CdGa2La2Zn2 (C2/m, no. 12)
functional: DFT-PBEsol
volume: 21.6 Å³/atom

Al2As3Ga (P3m1, no. 156)
functional: DFT-PBEsol
volume: 23.0 Å³/atom

ordered PuOI0.5Cl0.5 (P4mm, no. 99)
functional: DFT (r2SCAN)
remark: doubtful: the cell isn't fully relaxed
volume: 21.9 Å³/atom

ordered Sr0.5Ca0.5Ag2 (C2, no. 5)
functional: DFT-PBEsol
volume: 23.4 Å³/atom

Ba2Y2Ge2O (I4/mmm)
functional: DFT-PBEsol
volume: 26.6 Å³/atom

ordered BeAl0.5Ga0.5SiN3 (P1, no. 1)
functional: DFT (LDA)
volume: 9.1 Å³/atom

ordered In0.5Ga0.5Se (Pmn21, no. 31)
functional: DFT-PBEsol
volume: 23.6 Å³/atom

L12 NbCo3 (Pm-3m)
functional: BEEF-vdW
volume: 12.1 Å³/atom

BGa5N6 (P-62m, no. 189)
functional: vdW-DF3-opt2
volume: 12.6 Å³/atom

BeCd2Mg3Se6 (P1, no. 1)
functional: SevenNet-l3i5 (machine-learned potential)
volume: 26.0 Å³/atom

RuV2 (P-3m1, no. 164)
functional: r²SCAN+D3(BJ)
volume: 13.0 Å³/atom

MgNaSb (P4/nmm, no. 129)
functional: DFT-PBEsol
volume: 27.0 Å³/atom
lab value: volume 27.57 Å³/atom (diffraction)

AsSe5Y6 (C2/m, no. 12)
functional: PET-OMAD-S (machine-learned potential)
volume: 23.1 Å³/atom

MgNiTb (Cmcm, no. 63)
functional: PET-OMat-S (machine-learned potential)
volume: 21.3 Å³/atom

ordered Ba1.5Sr0.5NiO4 (Amm2, no. 38)
functional: DFT-PBEsol
volume: 13.7 Å³/atom

ordered Ga0.5Al0.5P0.25Sb0.25As0.5 (Pm, no. 6)
functional: PET-OMat-S (machine-learned potential)
volume: 24.4 Å³/atom